DFT results

## Mo2SeTe3 (P3m1)
DFT-LDA results
volume: 22.5 Å³ per atom

## SnSi2Ge3 (Imm2)
GFN1-xTB (tight binding) results
volume: 24.4 Å³ per atom

## PbSiGe2 (P3m1)
GGA-PBEsol results
a-axis length: 4.168 Å
lattice parameter c: 6.918 Å
crystallographic density Dx: 6.072 g/cm3
mean distance to the closest neighbouring atom: 2.491 Å
distance from germanium to the closest atom in its first coordination shell: 2.413 Å
longest Ge–neighbour distance in the first coordination sphere: 2.722 Å

## HgZnS2 (Cm), +3% uniaxial strain along [010]
r²SCAN results
orientationally averaged effective hole mass (harmonic average): 0.308 m₀
E_strain: 3.726 meV atom⁻¹
uniaxial stress σ (positive in tension): 1.762 GPa

## Ga6P3As2Sb (P3m1)
PBE0 results
remark: doubtful: the step to a band edge, which was taken from another method's bands, may not hold here
theoretical min. direct gap: 0.588 eV

## Ta3Cr3N4 (P4mm)
GGA-PBEsol results
remark: doubtful
theoretical band-gap energy: 0.00 eV

## In2Al3P5 (Imm2)
PET-OMAD-S+D3(BJ) (machine-learned potential) results
remark: without LO-TO splitting
highest-frequency Γ mode without LO–TO splitting: 448 cm⁻¹

## B2 CoFe
GGA-PBE results
bulk modulus: 190 GPa
experiment: bulk modulus 188 GPa (300 K)